{"formula": "In2PSb", "sg": "P3m1, trigonal", "xc": "PBE", "calculated band gap [eV]": 0.0}
{"formula": "Ga2B3P5", "sg": "Imm2", "xc": "HSE06@PBE", "calculated band gap [eV]": 1.1}
{"formula": "Sr2Pd5Cd5", "sg": "P-6m2, hexagonal", "case": "+2.4% biaxial strain in the (0001) plane, other dimensions held", "xc": "rSCAN", "density of states within about 0.4 eV of the Fermi level [states/eV per atom]": 0.396}
{"formula": "Cs6OBr4", "sg": "R-3c, rhombohedral", "xc": "PBE", "lattice constant a [Å]": 14.01, "lattice constant c [Å]": 17.62, "density [g/cm³]": 3.772, "mean distance to the nearest neighbour [Å]": 3.196, "shortest distance from Cs to its first shell of neighbours [Å]": 2.904, "longest distance from Cs to its first shell of neighbours [Å]": 2.904}
{"formula": "CoNi2Cu", "sg": "R3m, rhombohedral", "case": "-1.2% uniaxial strain along [11-20]", "xc": "PBE", "density of states within about 0.2 eV of the Fermi level [states/eV per atom]": 1.087, "mean Fermi velocity [10⁵ m/s]": 2.845, "spin polarisation near the Fermi level [%]": -66.27, "largest spin moment on one atom [μB]": 1.665, "energy relative to the unstrained cell [meV/atom]": 1.286, "uniaxial stress, positive in tension [GPa]": -3.125}
{"formula": "antiperovskite Cr3GaN", "sg": "Pm-3m, cubic", "case": "+1.5% uniaxial strain along [111]", "xc": "PBE", "density of states within about 0.2 eV of the Fermi level [states/eV per atom]": 1.052, "energy relative to the unstrained cell [meV/atom]": 1.663, "uniaxial stress, positive in tension [GPa]": 3.280}
{"formula": "willemite-II Si3N4", "sg": "I-43d, cubic", "expt.": "Si3N4 (P63/m): volume = 10.40 Å³/atom (295 K, diffraction)", "xc": "r2SCAN+rVV10", "volume [Å³/atom]": 10}
{"formula": "Hg2ZnTe3", "sg": "Imm2, orthorhombic", "xc": "PBE", "lattice constant a [Å]": 4.591, "lattice constant b [Å]": 13.77, "lattice constant c [Å]": 6.509, "density [g/cm³]": 6.855, "mean distance to the nearest neighbour [Å]": 2.749}
{"formula": "ZrSn2PtSe8", "case": "two-dimensional (2D) nanosheet, +1.5% biaxial strain in its plane", "xc": "PBE", "calculated smallest direct gap [eV]": 0.380}
{"formula": "Ba3HfSn2O9", "sg": "P4/mmm, tetragonal", "xc": "LAK", "hole mass (harmonic mean over directions) [m_e]": 1.548}
{"formula": "Sn5Cd3O8", "sg": "Cm", "xc": "rVV10", "calculated band gap [eV]": 0.4}
{"formula": "rock-salt LaP", "sg": "Fm-3m, cubic", "expt.": "volume = 27.18 Å³/atom (diffraction)", "xc": "MS2", "volume [Å³/atom]": 28}
{"formula": "NiAs-type BeTe", "sg": "P63/mmc", "xc": "PBEsol", "volume [Å³/atom]": 19}
{"formula": "Li6TeO6", "sg": "R-3, rhombohedral", "case": "+3.6% biaxial strain in the (0001) plane, other dimensions held", "xc": "PET-OMAD-S (machine-learned potential)", "energy relative to the unstrained cell [meV/atom]": 14.08, "mean in-plane stress, positive in tension [GPa]": 5.629}
{"formula": "HfNbO4", "sg": "P21/c, monoclinic", "xc": "PBE", "energy relative to the R-3m structure [meV/atom]": -108.4}
{"formula": "Sn2TiSiO8", "sg": "I-4m2, tetragonal", "xc": "GW (G0W0 from PBE)", "calculated band gap [eV]": 3.9}